Q: What does HSE06 give for Ti3NO2 (#164)?
A: The DOS within ~0.2 eV of E_F is 0.323 states/eV per atom.

Q: What does r2SCAN give for ordered CoAl0.75Ga0.25 (#123) (P = 10 GPa)?
A: The DOS within ~0.2 eV of E_F is 0.394 states/eV per atom.

Q: What does HSE06 give for MnRh2Pt6 (#12) (remark: not the ground state)?
A: The DOS within ~0.2 eV of E_F is 0.666 states/eV per atom, the spin polarisation in the vicinity of the Fermi level is 7.97 % and the highest spin moment of any atom is 4.273 Bohr magnetons.

Task: estimate the HSE06 result for NiAs-type TiS.
Answer: DOS within ~0.2 eV of E_F 0.349 states/eV per atom and average electron speed at the Fermi level 3.254 10⁵ m/s

Q: What does PBEsol give for InGa2 (#139) (+1% axial strain in the [100] direction) (remark: doubtful: the k-mesh, or the interpolation on it, may be too coarse)?
A: The DOS within ~0.2 eV of E_F is 0.375 states/eV per atom, the average electron speed at the Fermi level is 11.85 10⁵ m/s, the strain-induced change in total energy is 0.292 meV/atom and the σ (uniaxial, tension positive) is 0.629 GPa.

Q: What does N12 give for Y2Ir2Co (#71)?
A: The DOS within ~0.2 eV of E_F is 1.070 states/eV per atom, the spin polarisation in the vicinity of the Fermi level is -41.87 % and the highest spin moment of any atom is 1.008 Bohr magnetons.

Q: What does LDA give for Co3Pt2PdNi2 (#47) (+2.4% axial strain in the [001] direction)?
A: The DOS within ~0.2 eV of E_F is 1.268 states/eV per atom, the spin polarisation in the vicinity of the Fermi level is -68.23 % and the highest spin moment of any atom is 1.905 Bohr magnetons.

Q: What does r2SCAN give for Ru4IrCoSi2 (#115)?
A: The DOS within ~0.2 eV of E_F is 0.835 states/eV per atom, the spin polarisation in the vicinity of the Fermi level is 8.16 % and the highest spin moment of any atom is 1.877 Bohr magnetons.

Q: What does r2SCAN give for Zr3CrIn2C2 (P3m1)?
A: The DOS within ~0.2 eV of E_F is 0.259 states/eV per atom, the spin polarisation in the vicinity of the Fermi level is 2.41 %, the Voigt–Reuss–Hill shear modulus is 86.58 GPa, the E_VRH is 210.2 GPa, the second-order elastic constant C11 is 257.7 GPa and the second-order elastic constant C12 is 63.85 GPa.

Task: estimate the LAK result for TiMo3 (#166).
Answer: DOS within ~0.2 eV of E_F 0.765 states/eV per atom and average electron speed at the Fermi level 5.409 10⁵ m/s

Q: What does LAK give for TaPt6Ga (#123)?
A: The DOS within ~0.2 eV of E_F is 0.180 states/eV per atom.

Task: estimate the PBEsol+SOC result for Mg6MnAs2 (#189) ([0001] axis strained by +1.5%, remaining dimensions unchanged).
Answer: DOS within ~0.2 eV of E_F 0.618 states/eV per atom, highest spin moment of any atom 3.427 Bohr magnetons and magnitude of the largest atomic orbital magnetic moment 0.030 Bohr magnetons

Q: What does r2SCAN give for Ca2AlGaN2 (P4mm) (on the lattice of Ca2InGaN2) (remark: doubtful: the k-mesh, or the interpolation on it, may be too coarse)?
A: The DOS within ~0.2 eV of E_F is 0.136 states/eV per atom.

Task: estimate the MVS result for Ti4Mn3Ru (#47) (remark: doubtful).
Answer: DOS within ~0.2 eV of E_F 0.746 states/eV per atom, spin polarisation in the vicinity of the Fermi level -59.19 % and highest spin moment of any atom 2.177 Bohr magnetons

Q: What does SG4 give for Ga5N4P (I-4m2) (+0.5% biaxial strain in the (001) plane)?
A: The DOS within ~0.2 eV of E_F is 0.049 states/eV per atom, the strain-induced change in total energy is 0.316 meV/atom and the mean biaxial stress (tension positive) is 0.946 GPa.

Q: What does r2SCAN give for Fe3Ni (#166) (remark: doubtful: two programs disagree under PBEsol)?
A: The DOS within ~0.2 eV of E_F is 0.544 states/eV per atom.

In experiments on MnGe (P213), the ordered moment is 1.81 μB (for Mn, in a model of a helix of constant moment, at 1.8 K, by neutron diffraction, on a powder).
Task: estimate the r2SCAN result for B20 MnGe ([001] axis strained by +3%, remaining dimensions unchanged).
Answer: DOS within ~0.2 eV of E_F 0.453 states/eV per atom, spin polarisation in the vicinity of the Fermi level -11.40 % and highest spin moment of any atom 2.641 Bohr magnetons

Task: estimate the WC result for W.
Answer: DOS within ~0.2 eV of E_F 0.464 states/eV per atom and average electron speed at the Fermi level 8.031 10⁵ m/s

Q: What does SG4 give for ZnPbTe2 (#123)?
A: The DOS within ~0.2 eV of E_F is 0.292 states/eV per atom, the average electron speed at the Fermi level is 5.734 10⁵ m/s, the Voigt–Reuss–Hill shear modulus is 21.89 GPa, the E_VRH is 57.41 GPa, the second-order elastic constant C11 is 79.23 GPa and the second-order elastic constant C12 is 56.37 GPa.

Q: What does mBEEF give for Co3CuNi4 (#123)?
A: The DOS within ~0.2 eV of E_F is 0.722 states/eV per atom, the spin polarisation in the vicinity of the Fermi level is -57.82 % and the highest spin moment of any atom is 1.904 Bohr magnetons.

Q: What does HSE06 give for La4O3 (#139) (biaxially strained by +1% in the (001) plane, cell otherwise fixed)?
A: The DOS within ~0.2 eV of E_F is 0.490 states/eV per atom.

Q: What does vdW-DF-C09 give for PdNi2AgIn2 (#65)?
A: The DOS within ~0.2 eV of E_F is 0.575 states/eV per atom.

Q: What does r2SCAN give for NbTa2Fe3 (P4/mmm)?
A: The DOS within ~0.2 eV of E_F is 0.693 states/eV per atom, the spin polarisation in the vicinity of the Fermi level is 56.22 %, the Voigt–Reuss–Hill shear modulus is 76.17 GPa, the E_VRH is 202.6 GPa, the second-order elastic constant C11 is 311.0 GPa and the second-order elastic constant C12 is 142.8 GPa.

Q: What does EV93 give for Ti3S4Te2 (#12) (lattice fixed to that of Hf3S4Te2) (remark: doubtful: the average over energy may be far from the value at the Fermi level itself, and can even change the other way)?
A: The DOS within ~0.2 eV of E_F is 0.407 states/eV per atom.

Task: estimate the HSE06 result for MoB (#141) (P = 6 GPa).
Answer: DOS within ~0.2 eV of E_F 0.265 states/eV per atom

Q: What does vdW-DF-cx give for CaCu3Si2 (#191)?
A: The DOS within ~0.2 eV of E_F is 0.361 states/eV per atom.

Task: estimate the r²SCAN+rVV10 result for TiWMoCo (#44) (lattice fixed to that of TiNbMoCo).
Answer: DOS within ~0.2 eV of E_F 0.720 states/eV per atom, average electron speed at the Fermi level 3.947 10⁵ m/s, spin polarisation in the vicinity of the Fermi level 22.92 % and highest spin moment of any atom 1.647 Bohr magnetons

Q: What does WC give for AgPtCuAl5 (#99) (-1.5% axial strain in the [001] direction)?
A: The DOS within ~0.2 eV of E_F is 0.301 states/eV per atom.

Task: estimate the PBEsol result for Mn2Au4Ni3 (#12).
Answer: DOS within ~0.2 eV of E_F 0.656 states/eV per atom, spin polarisation in the vicinity of the Fermi level -43.35 % and highest spin moment of any atom 3.683 Bohr magnetons

Q: What does PBEsol give for Zr6GaP2 (#189) (biaxially strained by +3% in the (0001) plane, cell otherwise fixed)?
A: The DOS within ~0.2 eV of E_F is 0.378 states/eV per atom, the strain-induced change in total energy is 32.60 meV/atom and the mean biaxial stress (tension positive) is 8.766 GPa.

Task: estimate the PBEsol result for ordered Hf0.5Zr1.5NiGeSi (#8) (-4.5% equibiaxial strain in (010)) (remark: doubtful: the average over energy may be far from the value at the Fermi level itself, and can even change the other way).
Answer: DOS within ~0.2 eV of E_F 0.456 states/eV per atom

Q: What does HSE06 give for Cu3GaTe4 (#121) (lattice fixed to that of Ag3GaTe4)?
A: The DOS within ~0.2 eV of E_F is 0.651 states/eV per atom.